Calculations on CaMnP4O12 (space group C2/c) with r2SCAN+U yield an absolute value of eQV_zz/h at the manganese nucleus of 17.6 MHz and a highest-frequency Mn NQR line of 5.11 MHz. Calculations on C15H10Br2ClHgN3O (space group P-1) with r2SCAN+rVV10 yield an absolute value of eQV_zz/h at the chlorine nucleus of 68.3 MHz and a highest-frequency Cl NQR line of 34.2 MHz. With DFT (r2SCAN), we obtain for BaSO4 (space group Pnma) an absolute value of eQV_zz/h at the sulfur nucleus of 1.39 MHz and a highest-frequency S NQR line of 0.765 MHz. Experimentally, BaSO4 (Pnma) has a quadrupole coupling of 1.76 MHz (for S, for ³³S, by solid-state NMR). With r2SCAN+rVV10, we obtain for C5H5NO3SZn (space group P21/c, #14) an absolute value of eQV_zz/h at the zinc nucleus of 7.92 MHz, a highest-frequency Zn NQR line of 2.30 MHz, a V_zz at the S nucleus of -21.2 ×10²¹ V/m², a (V_xx − V_yy)/V_zz at the S site of 0.02, an absolute value of eQV_zz/h at the sulfur nucleus of 35.6 MHz and a highest-frequency S NQR line of 17.8 MHz. With r2SCAN+U, we obtain for Na6Fe2(CO3)4(SO4) (space group Fddd, #70) an absolute value of eQV_zz/h at the sulfur nucleus of 0.022 MHz and a highest-frequency S NQR line of 0.012 MHz. Calculations on C11H12ClF3N2O2RuS (space group P-1) with r2SCAN+rVV10 yield an absolute value of eQV_zz/h at the sulfur nucleus of 4.08 MHz, a highest-frequency S NQR line of 2.20 MHz, a V_zz at the Cl nucleus of 17.8 ×10²¹ V/m², a (V_xx − V_yy)/V_zz at the Cl site of 0.07, an absolute value of eQV_zz/h at the chlorine nucleus of 35.2 MHz and a highest-frequency Cl NQR line of 17.6 MHz. Calculations on the chromium vanadium molybdenum oxide CrVMo2O6 (space group R3, #146) with r2SCAN+U yield an absolute value of eQV_zz/h at the vanadium nucleus of 9.26 MHz and a highest-frequency V NQR line of 1.98 MHz. With DFT (r2SCAN), we obtain for CeFeSi-type TbTiGe an absolute value of eQV_zz/h at the germanium nucleus of 6.94 MHz and a highest-frequency Ge NQR line of 1.16 MHz. With DFT (r2SCAN), we obtain for BiAl2BO6 (space group C2/c) an absolute value of eQV_zz/h at the aluminum nucleus of 11.5 MHz, a highest-frequency Al NQR line of 3.40 MHz, a V_zz at the B nucleus of -0.21 ×10²¹ V/m², a (V_xx − V_yy)/V_zz at the B site of 0.35, an absolute value of eQV_zz/h at the boron nucleus of 0.208 MHz and a highest-frequency B NQR line of 0.106 MHz. Calculations on intermetallic MoPd2Cu (space group P4/mmm, #123) with DFT (r2SCAN) yield an absolute value of eQV_zz/h at the palladium nucleus of 11.5 MHz, a highest-frequency Pd NQR line of 3.44 MHz, a V_zz at the Cu nucleus of 1.20 ×10²¹ V/m², a (V_xx − V_yy)/V_zz at the Cu site of 0.00, an absolute value of eQV_zz/h at the copper nucleus of 6.40 MHz and a highest-frequency Cu NQR line of 3.20 MHz. With r2SCAN+rVV10, we obtain for the calcium aluminum nitride Ca4AlN (space group Cmcm, #63) an absolute value of eQV_zz/h at the nitrogen nucleus of 0.735 MHz and a highest-frequency N NQR line of 0.654 MHz. With DFT (r2SCAN), we obtain for SrCuScTe2S (space group Cmcm, #63) an absolute value of eQV_zz/h at the copper nucleus of 8.08 MHz, a highest-frequency Cu NQR line of 4.09 MHz, a V_zz at the Sc nucleus of -0.55 ×10²¹ V/m², a (V_xx − V_yy)/V_zz at the Sc site of 0.95, an absolute value of eQV_zz/h at the scandium nucleus of 2.94 MHz and a highest-frequency Sc NQR line of 0.568 MHz. Calculations on ZnH2Cl2 (space group P42/mmc, #131) with r2SCAN+rVV10 yield an absolute value of eQV_zz/h at the hydrogen nucleus of 0.223 MHz, a highest-frequency H NQR line of 0.168 MHz, a V_zz at the Cl nucleus of -12.4 ×10²¹ V/m², a (V_xx − V_yy)/V_zz at the Cl site of 0.78, an absolute value of eQV_zz/h at the chlorine nucleus of 24.4 MHz and a highest-frequency Cl NQR line of 13.4 MHz. With r2SCAN+U+rVV10, we obtain for ordered Rb0.5Li0.5MnCl3 (space group C2/c, #15) an absolute value of eQV_zz/h at the lithium nucleus of 0.047 MHz, a highest-frequency Li NQR line of 0.027 MHz, a V_zz at the Mn nucleus of 2.71 ×10²¹ V/m², a (V_xx − V_yy)/V_zz at the Mn site of 0.87, an absolute value of eQV_zz/h at the manganese nucleus of 21.6 MHz and a highest-frequency Mn NQR line of 5.84 MHz. Calculations on the strontium magnesium gallium germanide Sr2MgGa4Ge3 (space group P-4m2, #115) with DFT (r2SCAN) yield an absolute value of eQV_zz/h at the magnesium nucleus of 7.00 MHz and a highest-frequency Mg NQR line of 2.10 MHz. Calculations on SrCa2GeN (space group P4/mmm) with DFT (r2SCAN) yield an absolute value of eQV_zz/h at the calcium nucleus of 9.98 MHz, a highest-frequency Ca NQR line of 2.14 MHz, a V_zz at the Ge nucleus of -3.96 ×10²¹ V/m², a (V_xx − V_yy)/V_zz at the Ge site of 0.00, an absolute value of eQV_zz/h at the germanium nucleus of 18.8 MHz and a highest-frequency Ge NQR line of 3.13 MHz. With r2SCAN+rVV10, we obtain for Rb2USe3S (space group Immm, #71) an absolute value of eQV_zz/h at the sulfur nucleus of 3.65 MHz and a highest-frequency S NQR line of 1.88 MHz. Calculations on intermetallic ScRuRhAl (space group Pmmm, #47) with DFT (r2SCAN) yield an absolute value of eQV_zz/h at the aluminum nucleus of 4.20 MHz and a highest-frequency Al NQR line of 1.17 MHz. Calculations on the cesium zinc selenide Cs2ZnSe2 (space group Ibam, #72) with r2SCAN+rVV10 yield an absolute value of eQV_zz/h at the zinc nucleus of 4.16 MHz, a highest-frequency Zn NQR line of 1.18 MHz, a V_zz at the Se nucleus of -12.9 ×10²¹ V/m² and a (V_xx − V_yy)/V_zz at the Se site of 0.26. With DFT (r2SCAN), we obtain for xenotime YPO4 (space group I41/amd) an absolute value of eQV_zz/h at the oxygen nucleus of 5.57 MHz and a highest-frequency O NQR line of 1.66 MHz. With DFT (r2SCAN), we obtain for HfZrTiPd4As4 (space group Pm, #6) an absolute value of eQV_zz/h at the zirconium nucleus of 19.5 MHz, a highest-frequency Zr NQR line of 5.32 MHz, a V_zz at the Ti nucleus of -1.98 ×10²¹ V/m², a (V_xx − V_yy)/V_zz at the Ti site of 0.28, an absolute value of eQV_zz/h at the titanium nucleus of 11.8 MHz and a highest-frequency Ti NQR line of 2.51 MHz. With DFT (r2SCAN), we obtain for CdCoIO6 (space group P312, #149) an absolute value of eQV_zz/h at the oxygen nucleus of 8.01 MHz and a highest-frequency O NQR line of 2.14 MHz. Calculations on intermetallic TaRuGa (space group P-62m, #189) with DFT (r2SCAN) yield an absolute value of eQV_zz/h at the gallium nucleus of 29.7 MHz and a highest-frequency Ga NQR line of 14.9 MHz. Calculations on the hafnium iridium germanide Hf2Ir5Ge (space group Pbam, #55) with DFT (r2SCAN) yield an absolute value of eQV_zz/h at the germanium nucleus of 28.9 MHz and a highest-frequency Ge NQR line of 4.52 MHz. Calculations on the strontium europium iodide Sr2EuI6 (space group C2/m, #12) with r2SCAN+rVV10 yield an absolute value of eQV_zz/h at the europium nucleus of 48.2 MHz and a highest-frequency Eu NQR line of 14.4 MHz. With DFT (r2SCAN), we obtain for Rb2U3TcO12 (space group R-3m) an absolute value of eQV_zz/h at the technetium nucleus of 2.75 MHz and a highest-frequency Tc NQR line of 0.458 MHz. Calculations on ZnC4N4H2S6 (space group Pbcn, #60) with r2SCAN+rVV10 yield an absolute value of eQV_zz/h at the hydrogen nucleus of 0.209 MHz and a highest-frequency H NQR line of 0.166 MHz. Calculations on the hafnium copper antimonide Hf5CuSb3 (space group P63/mcm, #193) with DFT (r2SCAN) yield an absolute value of eQV_zz/h at the antimony nucleus of 49.6 MHz and a highest-frequency Sb NQR line of 13.3 MHz. Calculations on Cs2CoS2 (space group Ibam) with r2SCAN+rVV10 yield an absolute value of eQV_zz/h at the cobalt nucleus of 25.1 MHz, a highest-frequency Co NQR line of 5.26 MHz, a V_zz at the S nucleus of -3.93 ×10²¹ V/m², a (V_xx − V_yy)/V_zz at the S site of 0.13, an absolute value of eQV_zz/h at the sulfur nucleus of 6.59 MHz and a highest-frequency S NQR line of 3.31 MHz. With r2SCAN+U, we obtain for SrCo(CO3)2 (space group P-1) an absolute value of eQV_zz/h at the cobalt nucleus of 96.9 MHz, a highest-frequency Co NQR line of 20.8 MHz, a V_zz at the C nucleus of 2.99 ×10²¹ V/m² and a (V_xx − V_yy)/V_zz at the C site of 0.01. Calculations on intermetallic SrGa2Sn4 (space group Cmmm, #65) with DFT (r2SCAN) yield an absolute value of eQV_zz/h at the gallium nucleus of 6.10 MHz and a highest-frequency Ga NQR line of 3.23 MHz. With r2SCAN+U+rVV10, we obtain for MnGe2F6 (space group C2/c, #15) an absolute value of eQV_zz/h at the germanium nucleus of 90.5 MHz and a highest-frequency Ge NQR line of 15.1 MHz.